{"compound": "InGa5N6", "space_group": "Cm", "method": "PBE", "mean electron mass [electron masses]": 0.12}
{"compound": "brookite titanium dioxide", "space_group": "Pbca, no. 61", "method": "HSEsol", "calculated smallest direct gap [eV]": 3.836, "experiment": "band gap = 3.2 eV (brookite)"}
{"compound": "Mn₂O₇Y₂", "space_group": "Fd-3m, no. 227", "system": "(110) biaxial strain, ε = +1%", "method": "PBEsol", "remark": "doubtful", "hole mass (harmonic mean over directions) [m_e]": 1.867}
{"compound": "ordered NiGe₀.₅Si₀.₅", "space_group": "P2₁/m, no. 11", "system": "uniaxial [010] strain of -2%", "method": "SevenNet-0 (machine-learned potential)", "volume [Å³ per atom]": 12.9}
{"compound": "Ba₂Hf₃O₉Sr", "space_group": "P4mm, no. 99", "system": "keeping the Ba₂SrTi₃O₉ lattice", "method": "HSEsol", "calculated smallest direct gap [eV]": 5.263}
{"compound": "MoTe₂ (molybdenum ditelluride)", "system": "two-dimensional crystal, -2% in-plane uniaxial strain perpendicular to the shortest lattice vector", "method": "PBEsol", "calculated band gap [eV]": 0.00}
{"compound": "MnGeN₂ (manganese germanium nitride)", "space_group": "P3m1, no. 156", "system": "+2% biaxial strain in (0001), no Poisson relaxation", "method": "PBE", "remark": "not the ground state", "mean distance to the nearest neighbour [Å]": 1.929, "shortest distance from N to its first shell of neighbours [Å]": 1.902, "longest distance from N to its first shell of neighbours [Å]": 2.167}
{"compound": "LiMgPt₄", "space_group": "P-6, no. 174", "system": "+3.6% biaxial strain in (0001), no Poisson relaxation", "method": "MACE-MPA-0 (machine-learned potential)", "energy relative to the unstrained cell [meV/atom]": 40.43, "mean in-plane stress, positive in tension [GPa]": 10.45}
{"compound": "ordered GaTe₀.₂₅Se₀.₅S₀.₂₅", "space_group": "P3m1, no. 156", "method": "PBE0@PBE", "calculated band gap [eV]": 1.64}
{"compound": "ordered InTe₀.₂₅Se₀.₅S₀.₂₅", "space_group": "P3m1, no. 156", "method": "HSE06@PBE", "calculated smallest direct gap [eV]": 0.773}
{"compound": "ordered Ge₀.₅Sn₀.₅O₂", "space_group": "I4₁md, no. 109", "method": "HSE06@PBE", "calculated band gap [eV]": 2.50}
{"compound": "cubic perovskite cesium lead fluoride", "method": "PET-MAD-S 1.6 (machine-learned potential)", "energy of formation [eV per atom]": -2.72}
{"compound": "CaHMgN", "space_group": "I4₁md, no. 109", "method": "PET-OMAD-S+D3(BJ) (machine-learned potential)", "volume [Å³ per atom]": 12.6}
{"compound": "ordered Cd₂Sn₀.₅Si₀.₅O₄", "space_group": "F-43m, no. 216", "method": "PBE", "energy of formation [eV per atom]": -1.45}
{"compound": "BaO₆PbTi₂", "space_group": "I4mm, no. 107", "system": "(001) biaxial strain, ε = +1.6%", "method": "PBEsol", "calculated smallest direct gap [eV]": 1.976}
{"compound": "AlAs₃Ga₂", "space_group": "P3m1, no. 156", "system": "(0001) biaxial strain, ε = -0.75%", "method": "PBEsol", "strain normal to the (0001) plane [%]": 0.366}
{"compound": "Fe₂O₆SnSr", "space_group": "P4/mmm, no. 123", "method": "r2SCAN", "net moment [μB per atom]": 0.77}
{"compound": "CoAgCu2", "space_group": "Pmm2", "system": "+1.6% uniaxial strain along [001]", "method": "r2SCAN+rVV10", "density of states within about 0.2 eV of the Fermi level [states/eV per atom]": 0.859, "mean Fermi velocity [10⁵ m/s]": 2.933, "spin polarisation near the Fermi level [%]": -65.71, "largest spin moment on one atom [μB]": 1.821}
{"compound": "MnNaO₄Sb", "space_group": "P4₃22, no. 95", "method": "r2SCAN", "net moment [μB per atom]": 0.00}
{"compound": "AlAsIn₃N₃", "space_group": "P3m1, no. 156", "method": "PBEsol", "density of states within about 0.4 eV of the Fermi level [states/eV per atom]": 0.075}
{"compound": "Sc2GaAlO6", "space_group": "R3", "method": "PBE", "calculated band gap [eV]": 4.36}
{"compound": "Al₂GaN₃", "space_group": "P3m1, no. 156", "system": "(0001) biaxial strain, ε = -3%", "method": "PBEsol", "mean electron mass [electron masses]": 0.30}
{"compound": "L21 Cu₂InLu", "system": "P = 15 GPa", "method": "PBE", "volume [Å³ per atom]": 15.7, "experiment": "Cu2InLu (Fm-3m) at ambient pressure: volume = 17.24 Å³/atom (diffraction)"}
{"compound": "ordered Na₀.₂₅Li₁.₇₅O", "space_group": "Cm, no. 8", "system": "(010) biaxial strain, ε = +1%", "method": "PBEsol", "remark": "doubtful", "hole mass (harmonic mean over directions) [m_e]": 2.256}